First-principles data

compound; symmetry; case; lab value; functional; remark; result
IrGe (iridium germanide); P6_3/mmc; -; IrGe (Pnma): volume 15.37 Å³/atom (diffraction); r2SCAN+SOC; -; volume 16 Å3/atom
Rb2AuCuSe2 (rubidium gold copper selenide); C2/m; +2% uniaxial strain along [100], other dimensions held; -; HSE06; -; calculated band gap 2.3 eV
Au2CuVTe4; P-42m; -; -; HSE06; -; maximum phonon frequency at Γ (simulation cell) 276.4 cm-1
VW2CN2; Amm2; on the lattice of NbW2CN2; -; r2SCAN; -; intrinsic resistivity at 300 K 29 micro-ohm cm
cubic SnTe; -; -1% biaxial strain in the (111) plane; -; PBEsol+SOC; -; "strain energy 1.327 meV atom⁻¹; average in-plane stress (σ_xx + σ_yy)/2 (tensile > 0) -0.690 GPa"
intermetallic V4Ni; C2/m; +1.5% biaxial strain in the (001) plane; -; MEAM (force field); without LO-TO splitting; top zone-centre optical mode 300 cm-1
hexagonal Ga2S3; -; -1% biaxial strain in the (11-20) plane; -; r2SCAN; -; lowest Γ-point phonon frequency excluding acoustic modes (imaginary reported as negative) 45.09 cm-1
intermetallic ZrPdNiSn; F-43m; -; -; HSEsol; -; lowest Γ-point phonon frequency excluding acoustic modes (imaginary reported as negative) 88.67 cm-1
intermetallic Rh2ZnAl; P4/mmm; -; -; vdW-DF2; -; volume 15 Å3/atom
TiAu2Ga; P63/mmc; -; -; SevenNet-l3i5 (machine-learned potential); -; "C44 13.14 GPa; Poisson's ratio (Hill) 0.426; longitudinal wave speed c_L in a polycrystal 3.607 km/s; transverse sound velocity v_t of the polycrystalline aggregate 1.296 km/s; Debye temperature from elastic constants 167.4 K"
O6 Ru1 Sr1 Te1; P312; -; -; HSEsol; -; highest spin moment of any atom 1.561 Bohr magnetons
ordered Cd0.5Hg0.5BeTe2; P3m1; -; -; PBEsol; -; lowest Γ-point phonon frequency excluding acoustic modes (imaginary reported as negative) 18.82 cm-1
PdIn2; Fm-3m; -; -; PBEsol; without LO-TO splitting; top zone-centre optical mode 154 cm-1
ordered CuGaS0.5Te1.5; C2; -; -; HSE06; -; calculated band gap 1.5 eV
PdMn3B2 (palladium manganese boride); Fmm2; -; -; MACE-MPA-0 (machine-learned potential); without LO-TO splitting; top zone-centre optical mode 472 cm-1
Hf1 S4 Se2 Ti2; P-3m1; -; -; r2SCAN+D3(BJ); -; volume 21 Å3/atom